Computed values

| Formula | Symmetry | System | Theory | Remark | Result | experimental value |
|---|---|---|---|---|---|---|
| cubic perovskite YAlO3 | Pm-3m | - | PBEsol | - | electron effective mass 0.46 m_e | - |
| NbZrHf₄N₆ | P3m1, #156 | +3% (0001) biaxial strain | PET-OMat-S (machine-learned potential) | - | volume 12 Å³/atom | - |
| AgInRbKCl₆ | F4̄3m, #216 | - | PBEsol+D3 | doubtful | hole mass (harmonic mean over directions) 0.626 m_e | - |
| KCsI₂ | R3̄m, #166 | P = 2 GPa | PET-OMAD-S (machine-learned potential) | - | bulk modulus 20 GPa | - |
| GeSiP₂ | Cm, #8 | +1.5% (010) biaxial strain | WC | - | density of states within about 0.2 eV of the Fermi level 0.196 states/eV per atom; mean Fermi velocity 12.90 10⁵ m/s | - |
| NiFe | C2/m | - | r²SCAN | - | magnetic moment 1.8 μB/atom | NiFe (alloy, Fm-3m): saturation moment per atom = 1.64 μB (magnetic induction) |
| Ge₃SiO₈ | C2/m, #12 | - | MACE-MPA-0+D3(BJ) (machine-learned potential) | - | volume 9 Å³/atom | - |
| Ti₂AlTlS₆ | Pmm2, #25 | - | PET-OMat-S (machine-learned potential) | doubtful: it relaxed to a cell whose proportions differ from the given one's by over 8% | formation energy -0.9 eV/atom | - |
| ZnMgO₂ | P3m1, #156 | - | MACE-MPA-0 (machine-learned potential) | - | energy relative to the P4mm structure -36.90 meV/atom | - |
| CuZn₂GeO₄ | R3m, #160 | - | PBEsol | - | volume 12 Å³/atom | - |
| TiBiO₃ | R3m, #160 | - | MACE-MPA-0 (machine-learned potential) | - | bulk modulus 107 GPa | - |
| BiAlSc₂O₆ | R3, #146 | (0001)-plane biaxial strain: +2%, cell clamped out of plane | PBE | - | calculated band gap 2.7 eV | - |